crystal; symmetry; observed; functional; remark; E_f [eV atom⁻¹]
tetragonal MgSc2CSn; P4/mmm; -; r2SCAN meta-GGA; -; -0.71
CsRb3Tl2Ag2Te4; Pm; -; r2SCAN meta-GGA; -; -0.76
hexagonal VRuGe; P-6m2; -; DFT-LDA; -; -0.26
trigonal SrCu2F6; P-31m; -; r²SCAN+rVV10; -; -2.57
monoclinic SrBiS2Cl; C2/m; -; HSE06 hybrid DFT; -; -1.42
trigonal TiAgAl3; P3m1; -; HSE06 hybrid DFT; -; -0.01
trigonal K2PdF6; P-3m1; formation enthalpy = -2.349 eV per atom (at 298 K, by solution calorimetry); SevenNet-l3i5 (machine-learned potential); -; -2.14
tetragonal MgTl2Se4; P-42m; -; DFT-LDA; -; -0.44
rhombohedral NaSr2InBr6; R3; -; r²SCAN+D3(BJ)-ATM; -; -2.09
monoclinic K2CdSiS4; C2; -; SG4; doubtful: it includes the strain energy of another functional's geometry; -0.92
Mo2RhNi; Pmmm; -; TM; -; -0.07
InLa2; Cmcm; -; PET-MAD-S 1.6 (machine-learned potential); doubtful: it relaxed to a cell whose proportions differ from the given one's by over 8%; -0.46
PtGe; P4/nmm; PtGe (Pnma): formation enthalpy = -90.79 kJ/mol (direct synthesis calorimetry); HSE06 hybrid DFT; doubtful: it includes the strain energy of another functional's geometry; -0.51
cubic CuPdP; F-43m; -; rMS-RPBEl; -; -0.18
triclinic ordered RbSbS0.5Te0.5Se; P1; -; r2SCAN meta-GGA; -; -0.77
tetragonal LuY2Cu; P4/mmm; -; HSE06 hybrid DFT; doubtful: it includes the strain energy of another functional's geometry; -0.08